Calculated properties

We ran r2SCAN on CdZn3Se4 in P3m1 (remark: without LO-TO splitting) and found that its maximum zone-center phonon frequency (no LO-TO splitting) is 235 cm^-1.
When VS2 (P-3m1) is measured, the highest zone-centre phonon is 390 cm⁻¹ (powder, 5 K, far-infrared absorption in a CsI pellet). We ran rVV10 on vanadium disulfide in P6₃mc, no. 186 (remark: not the ground state; doubtful; without LO-TO splitting) and found that its maximum zone-center phonon frequency (no LO-TO splitting) is 422 cm^-1.
When MgLaScCd in F-43m is calculated with r2SCAN (remark: without LO-TO splitting), the maximum zone-center phonon frequency (no LO-TO splitting) is 211 cm^-1.
We ran PBEsol on In₂Tl₃Cl₂Br₃ in Cm, no. 8 (ε_biax = +2.4% in the (001) plane) (remark: without LO-TO splitting) and found that its maximum zone-center phonon frequency (no LO-TO splitting) is 123 cm^-1.
When LaK₂RbBr₆ in R3, no. 146 is calculated with PBEsol (remark: without LO-TO splitting), the maximum zone-center phonon frequency (no LO-TO splitting) is 161 cm^-1.
We ran PET-MAD-S 1.6 (machine-learned potential) on Ti₃ZrHf₂N₆ in C2/m, no. 12 (remark: without LO-TO splitting) and found that its maximum zone-center phonon frequency (no LO-TO splitting) is 555 cm^-1.
We ran PBEsol on CoMoN2 in P63mc (remark: without LO-TO splitting) and found that its maximum zone-center phonon frequency (no LO-TO splitting) is 800 cm^-1.
When RhNb₄ in I4/m, no. 87 is calculated with HSE06 (remark: without LO-TO splitting), the maximum zone-center phonon frequency (no LO-TO splitting) is 255 cm^-1.
When HgZn3SSe3 in P3m1 is calculated with HSE06 (remark: without LO-TO splitting), the maximum zone-center phonon frequency (no LO-TO splitting) is 311 cm^-1.
When GaZn₂CuSr in Imm2, no. 44 is calculated with HSE06 (remark: without LO-TO splitting), the maximum zone-center phonon frequency (no LO-TO splitting) is 176 cm^-1.
We ran r2SCAN+rVV10 on Zr₂VS₃Se₃ in P3m1, no. 156 (remark: without LO-TO splitting) and found that its maximum zone-center phonon frequency (no LO-TO splitting) is 341 cm^-1.
We ran r2SCAN on CuZnHgBS4 in I-4 (remark: without LO-TO splitting) and found that its maximum zone-center phonon frequency (no LO-TO splitting) is 627 cm^-1.
We ran PBEsol on BaLi₂Se₂ in P3̄m1, no. 164 (remark: without LO-TO splitting) and found that its maximum zone-center phonon frequency (no LO-TO splitting) is 355 cm^-1.
When Na2ScSbS4 in P2/m is calculated with r2SCAN (remark: without LO-TO splitting), the maximum zone-center phonon frequency (no LO-TO splitting) is 300 cm^-1.
We ran SevenNet-l3i5 (machine-learned potential) on Ga₃Y₆Zn₂Si in I4mm, no. 107 (remark: without LO-TO splitting) and found that its maximum zone-center phonon frequency (no LO-TO splitting) is 208 cm^-1.
When PdPtTe₃S in P3m1, no. 156 is calculated with r2SCAN+D3(BJ) (remark: without LO-TO splitting), the maximum zone-center phonon frequency (no LO-TO splitting) is 247 cm^-1.